When Hf4PbGeAs6 (space group I-42m) is calculated with DFT (LDA), the volume per atom is 18.8 Å3/atom.
When In4BSb5 (space group R3m) is calculated with DFT (PBEsol), the volume per atom is 31.2 Å3/atom.
When CaPb2SnTe4 (space group P4/mmm, #123) is calculated with mBEEF, the volume per atom is 33.6 Å3/atom.
We ran DFT (PBEsol) on AgSnZr6 (space group P-6m2, #187) and found that its volume per atom is 21.1 Å3/atom.
We ran r2SCAN+rVV10 on Sc4In2O (space group I4/mmm) and found that its volume per atom is 20.3 Å3/atom.
As measured, unstrained Mg3BN3 (P63/mmc) has a volume of 12.46 Å³/atom (diffraction). When low-pressure magnesium boronitride (-0.75% biaxial strain in the (0001) plane) is calculated with r2SCAN+rVV10, the volume per atom is 12.1 Å3/atom.
Experiment gives GeO2 (P42/mnm) a volume of 9.22 Å³/atom (diffraction). When GeO2 (space group C2/c) is calculated with DFT (PBEsol), the volume per atom is 13.2 Å3/atom.
When Cu2AgZn (space group P4/mmm) is calculated with AM05, the volume per atom is 13.2 Å3/atom.
When AgCaGe2Mn (space group F222, #22) is calculated with DFT (PBEsol), the volume per atom is 18.9 Å3/atom.
We ran DFT (PBEsol) on Al2In3ScSe6 (space group Cm, #8) and found that its volume per atom is 23.3 Å3/atom.
When TaO (Fm-3m) is measured, the volume is 10.81 Å³/atom (diffraction). When TaO (space group R-3m) is calculated with AM05, the volume per atom is 10.8 Å3/atom.
When BaGe2PtZn (space group I-4m2, #119) is calculated with PET-OMAD-S (machine-learned potential), the volume per atom is 20.8 Å3/atom.
Experiment gives GeOSr3 (Pnma) a volume of 25.73 Å³/atom (diffraction). We ran MS-PBEl on cubic inverse perovskite GeOSr3 and found that its volume per atom is 26.5 Å3/atom.
When In7P6Sb (space group R3m) is calculated with DFT (r2SCAN), the volume per atom is 27.0 Å3/atom.
When BrI3Mg2 (space group Pm, #6) (+1.5% uniaxial strain along [010]) is calculated with rVV10, the volume per atom is 33.3 Å3/atom.
When Al3Cu2 (space group I4/mmm, #139) (at 4 GPa) is calculated with hybrid DFT (HSE06), the volume per atom is 13.8 Å3/atom.